Formula & Space group & Case & expt. & Functional & Remark & Result \\
\hline
orthorhombic PtPdSi₂ & Pmn2₁, #31 & - & - & GGA-PBE & - & near-Fermi-level density of states (DOS, window half-width ≈ 0.4 eV) 0.274 states/eV per atom; energy difference ΔE with respect to the P21/m ordered configuration 4.143 meV per atom \\
Cs4V2S5 & Cm & -2.4% biaxial strain in the (010) plane & - & GGA-PBEsol & doubtful & near-Fermi-level density of states (DOS, window half-width ≈ 0.4 eV) 0.361 states/eV per atom; spin polarization ratio near the Fermi energy 90.72 % \\
rhombohedral TaWC₂ & R-3m, #166 & - & - & RPBE & - & near-Fermi-level density of states (DOS, window half-width ≈ 0.4 eV) 0.404 states/eV per atom \\
orthorhombic Ag₉InSnBi & Amm2, #38 & +0.75% uniaxial strain along [100] & - & GGA-PBEsol & - & near-Fermi-level density of states (DOS, window half-width ≈ 0.4 eV) 0.287 states/eV per atom; energy difference ΔE with respect to the unstrained lattice 0.131 meV per atom; stress along the uniaxial loading direction (positive for tension) 0.374 GPa \\
orthorhombic Pb₃CdSn₂Se₆ & Cmmm, #65 & on the lattice of Pb3CdSn2S6 & - & r²SCAN & doubtful & near-Fermi-level density of states (DOS, window half-width ≈ 0.4 eV) 0.060 states/eV per atom \\
RuCu4Al10 & R-3m & +0.8% biaxial strain in the (0001) plane & - & GGA-PBE & - & near-Fermi-level density of states (DOS, window half-width ≈ 0.4 eV) 0.339 states/eV per atom \\
NaLaVO4 & I4mm & spins ferromagnetic & - & revPBE & doubtful & near-Fermi-level density of states (DOS, window half-width ≈ 0.4 eV) 0.384 states/eV per atom; spin polarization ratio near the Fermi energy 81.22 % \\
monoclinic PdCrO₂ & C2/m, #12 & - & PdCrO2 (R-3m): ordered moment = 2.2 μB (for Cr, at 2 K, by neutron diffraction, on a single crystal) & AM05 & - & near-Fermi-level density of states (DOS, window half-width ≈ 0.4 eV) 0.356 states/eV per atom; maximum atom-resolved spin moment 2.520 Bohr magnetons \\
Re4Se3Te5 & P3m1 & on the lattice of W4Se3Te5 & - & rev-vdW-DF2 & doubtful & near-Fermi-level density of states (DOS, window half-width ≈ 0.4 eV) 0.922 states/eV per atom \\
trigonal Ru₂IrCo & P3m1, #156 & -1% biaxial strain in the (0001) plane & - & GGA-PBE & - & near-Fermi-level density of states (DOS, window half-width ≈ 0.4 eV) 1.013 states/eV per atom; spin polarization ratio near the Fermi energy -6.45 %; maximum atom-resolved spin moment 1.779 Bohr magnetons; energy difference ΔE with respect to the unstrained lattice 5.315 meV per atom; half-trace of the in-plane stress tensor (compression negative) -6.518 GPa \\
orthorhombic WMo₂ReS₈ & Pmm2, #25 & -2.4% uniaxial strain along [010] & - & r²SCAN & - & near-Fermi-level density of states (DOS, window half-width ≈ 0.4 eV) 0.231 states/eV per atom \\
trigonal GaAl₂P₃ & P-3m1, #164 & - & - & vdW-DF2 & - & near-Fermi-level density of states (DOS, window half-width ≈ 0.4 eV) 0.456 states/eV per atom \\